First-principles data

At the HISS+SOC level, ordered PbHgS0.5Se1.5 (R3m) shows a calculated smallest valence-to-conduction band gap at the same k-point of 1.249 eV.
According to GLLB-SC, TlHBr2 (I4/mcm) has a calculated smallest valence-to-conduction band gap at the same k-point of 4.638 eV.
At the evGW0@r2SCAN level, BiN2F5 (Immm) (+1.5% biaxial strain in the (100) plane) shows a calculated smallest valence-to-conduction band gap at the same k-point of 7.406 eV.
At the HSE06+D3(BJ) level, C5H6N2S4 (P-1) (at 6 GPa) shows a calculated smallest valence-to-conduction band gap at the same k-point of 1.160 eV.
At the GW (G0W0 from r2SCAN) level, Ca2AlNS2 (Cmc21) shows a calculated smallest valence-to-conduction band gap at the same k-point of 4.774 eV.
According to MS-PBEl, SrCa4MgSe6 (C2/m) has a calculated smallest valence-to-conduction band gap at the same k-point of 3.281 eV.
According to HSEsol, WMo2S2Se4 (P3m1) has a calculated smallest valence-to-conduction band gap at the same k-point of 1.397 eV.
According to hybrid DFT (HSE06), Cu2GeSeS2 (Cc) has a calculated smallest valence-to-conduction band gap at the same k-point of 0.989 eV.
According to HSE06+D3(BJ), C16H6N4O4 (P21) (at 6 GPa) (remark: doubtful: the cell isn't fully relaxed) has a calculated smallest valence-to-conduction band gap at the same k-point of 2.043 eV.
According to DFT (r2SCAN), MoGe2 (P6222) (remark: doubtful: the gap is so narrow that the bands may be crossed or inverted) has a calculated smallest valence-to-conduction band gap at the same k-point of 0.393 eV.
According to MGGAC, ordered Al0.125In0.375Ga0.5As0.75Sb0.25 (Pm) has a calculated smallest valence-to-conduction band gap at the same k-point of 0.695 eV.
Experiment gives Ca2CoTeO6 (P21/c) an ordered moment of 2.37 μB (for Co, at 2.2 K, by neutron diffraction, on a powder). At the hybrid DFT (HSE06) level, Ca2CoTeO6 (P21/c) (spins alternating (001) planes) shows a calculated smallest valence-to-conduction band gap at the same k-point of 3.594 eV and a largest atomic spin magnetic moment of 2.720 μB.
According to B3PW91, ordered Hf0.5Zr0.5Se1.75Te0.25 (Pm) (+1.5% uniaxial strain along [100], other dimensions held) has a calculated smallest valence-to-conduction band gap at the same k-point of 0.921 eV.
In the lab, unstrained SiO2 (P42/mnm) shows an optical gap of 8.75 eV (single crystal, 290 K, optical absorption threshold). At the DFT (PBEsol) level, beta-cristobalite SiO2 (I-42d) (-2.4% biaxial strain in the (100) plane) shows a calculated smallest valence-to-conduction band gap at the same k-point of 5.957 eV.
According to HSEsol, LiCa2AgCl6 (R3) has a calculated smallest valence-to-conduction band gap at the same k-point of 5.120 eV and an optical transition energy (median) of 10.62 eV.
According to M06-SX, Pb3CdSSe3 (Imm2) has a calculated smallest valence-to-conduction band gap at the same k-point of 1.719 eV.
According to HSE06+D3(BJ), SiH4 (C2/c) has a calculated smallest valence-to-conduction band gap at the same k-point of 7.733 eV.
Experiment gives unstrained CuInTe2 (chalcopyrite, I-42d) a band gap of 0.95 eV (298 K). According to r2SCAN0, CuInTe2 (I-42d) (-1% biaxial strain in the (001) plane) has a calculated smallest valence-to-conduction band gap at the same k-point of 1.838 eV.
At the vdW-DF2 level, C10H18Br2N4S2Sn (P-1) (remark: doubtful: the cell's symmetry or starting geometry may have kept it from a lower structure) shows a calculated smallest valence-to-conduction band gap at the same k-point of 3.359 eV.
According to HSE06+D3(BJ), La2GeBr2 (P-3m1) has a calculated smallest valence-to-conduction band gap at the same k-point of 0.758 eV and a hole effective mass (harmonic mean over directions) of 0.731 m_0.
According to DFT (PBEsol), InGa2Al3Sb6 (R3) has a calculated smallest valence-to-conduction band gap at the same k-point of 0.289 eV.
According to evGW0@PBEsol, ordered Si0.5Sn0.5 (P3m1) has a calculated smallest valence-to-conduction band gap at the same k-point of 0.746 eV.
At the DFT (PBEsol) level, Cu6TaVTe8 (P-4m2) (+1% biaxial strain in the (110) plane) shows a calculated smallest valence-to-conduction band gap at the same k-point of 0.761 eV.
According to DFT (r2SCAN), Bi2SbS2 (C2/m) has a calculated smallest valence-to-conduction band gap at the same k-point of 0.539 eV.
According to DFT (LDA), CsHgScF6 (P312) (on the lattice of CsHgGaF6) has a calculated smallest valence-to-conduction band gap at the same k-point of 3.327 eV.
At the DFT (LDA) level, Sn2H4O2SSe (Pc) shows a calculated smallest valence-to-conduction band gap at the same k-point of 2.204 eV.
At the r2SCAN+D4 level, LiLa2AgO2Se2 (P-4m2) (on the lattice of LiLa2AgO2S2) shows a calculated smallest valence-to-conduction band gap at the same k-point of 2.651 eV.
At the B3LYP level, CsSrP (P4/nmm) (on the lattice of CsCaP) shows a calculated smallest valence-to-conduction band gap at the same k-point of 2.596 eV.
According to DFT (r2SCAN), LiAgPb2S3 (Cm) has a calculated smallest valence-to-conduction band gap at the same k-point of 1.452 eV.
According to hybrid DFT (HSE06), ZnHfN2 (I41/amd) has a calculated smallest valence-to-conduction band gap at the same k-point of 2.890 eV and an optical transition energy (median) of 6.597 eV.
At the GW (G0W0 from r2SCAN) level, La4NiO8 (Cmmm) shows a calculated smallest valence-to-conduction band gap at the same k-point of 2.430 eV.
According to r2SCAN+rVV10, ordered In0.75Al0.25As0.5Sb0.5 (P-4m2) has a calculated smallest valence-to-conduction band gap at the same k-point of 0.288 eV.